DFT results

| Compound | Space group | lab value | Functional | Volume [Å³/atom] |
|---|---|---|---|---|
| HoRhIn | P-62m | volume = 20.72 Å³/atom (diffraction) | r²SCAN | 20.8 |